Within r²SCAN+U, V_O (q = 0) in monoclinic Sr9Fe5WO21 [C2/m, #12] (O-rich limit) is found to have an E_form of 0.56 eV.

Al5V5O20·H2O [P1] was studied in a fit to the RPA's screening (on r²SCAN's bands), where its range-separation parameter equals 1.15 Å⁻¹.

orthorhombic YbIrGaGe [Pnma, #62] was studied in r2SCAN meta-GGA, where its volume equals 18.1 Å^3/atom.

Within r2SCAN meta-GGA, tetragonal Pt2NiGa [I4/mmm, #139] (remark: the magnetic order is undecided) is found to have a highest magnetic moment on any atom of 0.87 Bohr magnetons, a volume magnetization μ0M of 0.00 T, an absolute spin polarisation at the Fermi level of 0.00 % and an energetic preference for ferromagnetism over the lowest-lying alternative ordering of -1 meV per magnetic atom.

tetragonal Ag3VO4 [I-42m, #121] was studied in r2SCAN meta-GGA, where its E_form equals -1.20 eV/atom.

Within HSEsol, calcite-type AlBO3 [R-3c] is found to have a volume of 7.8 Å^3/atom. In experiments on AlBO3 (R-3c), the volume is 7.91 Å³/atom (diffraction).

Within r2SCAN meta-GGA, hexagonal NaTa3N4 [P6_3/mmc, #194] is found to have a ρ of 11.49 g/cc, an energy relative to the most stable decomposition products of 179 meV/atom, an E_coh per atom of 6.57 eV/atom and a D(EF) of 0.50 per eV per atom.

Within r2SCAN meta-GGA, rhombohedral V4Mn2CoSi(11-20) surface [R-3m, #166] is found to have a surface energy σ of 2.11 J/m².

Within r2SCAN meta-GGA, TlAgZn2Se4 [I-42m] is found to have a calculated band gap of 0.35 eV.

Within r²SCAN, with faces that a learned potential relaxed and DFT didn't, orthorhombic Ba2SiO4 [Pnma, #62] is found to have an E_f (5 nm NP, from slabs relaxed by MLIP, not DFT) of -3.149 eV/atom.

Sr3As2O6 [R-3] was studied in r2SCAN meta-GGA, where its ρ equals 4.80 g/cc, its energy relative to the most stable decomposition products equals -21 meV/atom and its E_coh per atom equals 5.02 eV/atom.

triclinic Be2GeO4 [P-1, #2] was studied in HSE06 hybrid DFT, where its calculated smallest valence-to-conduction band separation at the same k-point equals 5.45 eV and its calculated band-gap energy (incl. SOC) equals 5.42 eV.

tetragonal ordered Sn0.25Ge0.625Si0.125 [I-4, #82] was studied in HSEsol, where its E_form equals 0.04 eV/atom.

trigonal Ti2NbAu2B4 [P-3, #147] was studied in r2SCAN meta-GGA, where its volume equals 11.8 Å^3/atom.

triclinic KNb13O33 [P1, #1] was studied in r2SCAN meta-GGA, where its ρ equals 4.58 g/cc, its energy relative to the most stable decomposition products equals 17 meV/atom and its E_coh per atom equals 6.66 eV/atom.

orthorhombic TaGaSi(151) surface [Cmcm, #63] was studied in r2SCAN meta-GGA, where its vacuum work function equals 4.29 eV.